With HSE, we obtain for β-tin nitride a computed smallest direct gap of 1.375 eV. Measurements on Sn3N4 (Fd-3m) find a band gap of 1.6 eV (powder, soft X-ray absorption and emission spectroscopy). Calculations on In substituting for Pd (next to 6 Pd and 6 Pt) in Pt5Pd3 (P2/m) (16.7% In) with DFT-LDA (remark: doubtful) yield a density of states within about 0.4 eV of the Fermi level of 1.225 states/eV per atom. Calculations on a neutral Se vacancy (site 1 of 3) in Sn4S5Se3 (Pm) (24-atom cell, from the pure elements) with PBE+D3(BJ) yield a formation energy of 1.39 eV. With rSCAN, we obtain for a (001)-oriented Na1 Si2 surface (P4_132) (6.4 Å film) (remark: doubtful: it includes the strain energy of another functional's geometry) a surface energy of 0.62 J/m2. With GGA-PBEsol, we obtain for a (10-10) film of Pt2Al3 (about 11 Å thick, with Ti for the outermost Al) a work function of 4.16 eV. Calculations on the (100) surface of SiGeO4 (P21) (4.3 Å film) with r²SCAN yield a surface energy of 0.56 J/m2. With GGA-PBEsol, we obtain for neutral Va_O (next to 1 Ti) in ordered PbZr0.5Ti0.5O3 (P4mm) (30-atom cell) a mean outward shift of the defect site's first shell of neighbours of 0.223 Å and a largest shift of a host atom of 0.223 Å. Calculations on the (100) surface of Ag2PdSn (Pmmn) (9.2 Å film) with DFT-LDA yield a density of states within about 0.2 eV of the Fermi level of 0.370 states/eV per atom.